DFT-HSE06 run on In3N2As (No. 156) finished: computed electronic band gap = 0.0 eV
WC run on NiAs-type MgSe (No. 194) finished: computed electronic band gap = 2.3 eV [observed: MgSe (zincblende, F-43m): band gap = 4.0 eV]
DFT-PBEsol run on SrCuZn2Sn (Imm2) finished: computed electronic band gap = 0.0 eV
DFT-HSE06 run on Pt2B (No. 194), +2.25% equibiaxial strain in (0001), other strain components zero finished: computed electronic band gap = 0.0 eV
DFT (LDA) run on Ra3SrS4 (Cmmm) finished: computed electronic band gap = 1.9 eV
DFT-PBEsol run on Mg6PtAg (No. 139) finished: computed electronic band gap = 0.0 eV
DD-PBE0 run on Cd2MgSeTe2 (No. 5) finished: computed electronic band gap = 1.0 eV
GW (G0W0@HSE06) run on KTlS3 (No. 36) finished: computed electronic band gap = 2.3 eV
DFT-r2SCAN run on LiLuSi2O6 (No. 148) finished: computed electronic band gap = 5.2 eV
HSE12 run on Mg2ZnS2Te (No. 36) finished: computed electronic band gap = 3.8 eV
DD-RSH-CAM+SOC run on Mg2CdSe2Te (No. 36), -3% [100] uniaxial strain, lateral dimensions fixed finished: computed electronic band gap = 3.2 eV
GLLB-SC run on GaAlN2 (P3m1) finished: computed electronic band gap = 4.6 eV
MS-B86bl run on ordered Hf0.5Zr1.5Ag (No. 99) finished: computed electronic band gap = 0.0 eV
DFT (LDA) run on KSc2NbO6 (No. 146), keeping the KLu2NbO6 lattice finished: computed electronic band gap = 3.4 eV
DFT-HSE06 run on InSnSb (No. 156) finished: computed electronic band gap = 0.0 eV
DFT-HSE06 run on ordered In0.25Ga0.75N (No. 25), at a pressure of 8 GPa finished: computed electronic band gap = 2.3 eV [observed: In0.25Ga0.75N (alloy, P63mc): band gap = 2.55 eV (film, 105 nm, 295 K, optical transmission)]